{"formula": "Ga3AlAs2Sb2", "sg": "R3m", "case": "+1% uniaxial strain along [1-100]", "xc": "Hartree-Fock", "mean atomic volume [Å3/atom]": 27.1}
{"formula": "Cs2O2S2W", "sg": "C2/c, #15", "xc": "PBEsol", "mean atomic volume [Å3/atom]": 28.4}
{"formula": "MgSn5Te6", "sg": "C2/m, #12", "xc": "r2SCAN", "mean atomic volume [Å3/atom]": 31.5}
{"formula": "Ta2Pt2In", "sg": "I4/mmm", "xc": "HSE06", "mean atomic volume [Å3/atom]": 17.8}
{"formula": "MoSi2-type PdTi2", "sg": "I4/mmm, #139", "case": "(100)-plane biaxial strain: -1.5%", "xc": "PBEsol", "mean atomic volume [Å3/atom]": 15.3, "measured": "unstrained PdTi2 (I4/mmm): volume 16.00 Å³/atom (diffraction)"}
{"formula": "GaMn3N", "sg": "Pm-3m, #221", "xc": "MACE-MPA-0 (machine-learned potential)", "mean atomic volume [Å3/atom]": 11.0, "measured": "volume 11.85 Å³/atom (diffraction)"}
{"formula": "SeTi3", "sg": "R-3c, #167", "xc": "LDA", "mean atomic volume [Å3/atom]": 17.6}
{"formula": "PtPd3", "sg": "R-3m", "xc": "r2SCAN", "mean atomic volume [Å3/atom]": 15.0}
{"formula": "BaO4Y2", "sg": "Fd-3m, #227", "xc": "r2SCAN", "mean atomic volume [Å3/atom]": 17.6}
{"formula": "Al2Ni3Ta", "sg": "P4/mmm, #123", "xc": "LDA", "mean atomic volume [Å3/atom]": 12.1}
{"formula": "K2O", "sg": "Pnma, #62", "xc": "PBEsol", "mean atomic volume [Å3/atom]": 19.7, "measured": "K2O (Fm-3m): volume 22.22 Å³/atom (diffraction)"}
{"formula": "MgO4S", "sg": "Pmn2_1, #31", "xc": "r2SCAN", "mean atomic volume [Å3/atom]": 10.6, "measured": "MgO4S (Pnma): volume 11.35 Å³/atom (293 K, diffraction)"}